Simulation summary

Within PBEsol, orthorhombic ordered TaAs0.5P0.5 [Imm2, #44] is found to have an energy of formation of -0.8 eV per atom.

As measured, CuAu (P4/mmm) has a formation enthalpy of -18 kJ/mol (at 320 K, by liquid tin solution calorimetry). Within PBE, L10 CuAu is found to have an energy of formation of -0.1 eV per atom.

GaAlO3 [R32] was studied in RPBE, where its energy of formation equals -2.2 eV per atom.

orthorhombic ordered TiGa0.5Al0.5 [Pmmm, #47] was studied in RPBE (remark: doubtful: it includes the strain energy of another functional's geometry), where its energy of formation equals -0.4 eV per atom.

Within SevenNet-0 (machine-learned potential), cubic lithium sodium silver sulfide (Li4NaAg3S4) [P-43m, #215] is found to have an energy of formation of -0.8 eV per atom.

rhombohedral TaAlCSi [R3m, #160] was studied in SevenNet-0 (machine-learned potential) (remark: doubtful: it relaxed to a cell whose proportions differ from the given one's by over 8%), where its energy of formation equals -0.3 eV per atom.

BaSrZr2O6 [I-42m] was studied in PBE, where its energy of formation equals -3.3 eV per atom.

Within MACE-MPA-0 (machine-learned potential), MgLuLi2 [Fm-3m] is found to have an energy of formation of 0.1 eV per atom.

Within PBE, tetragonal ordered Ge0.5SiSn0.5C [I-4m2, #119] is found to have an energy of formation of 0.5 eV per atom.

monoclinic titanium tin sulfide (TiSnS4) [P2/m, #10] was studied in PBE+D3(BJ), where its energy of formation equals -0.9 eV per atom.

In the lab, WC (α, P-6m2) shows a formation enthalpy of -9.67 kcal/mol, or -0.21 eV/atom (298.15 K). Within PBEsol, WC [P63/mmc] (remark: doubtful: it includes the strain energy of another functional's geometry) is found to have an energy of formation of -0.1 eV per atom.

Within PET-OMAD-S (machine-learned potential), tetragonal Si5CGe4 [I-4m2, #119] is found to have an energy of formation of 0.2 eV per atom.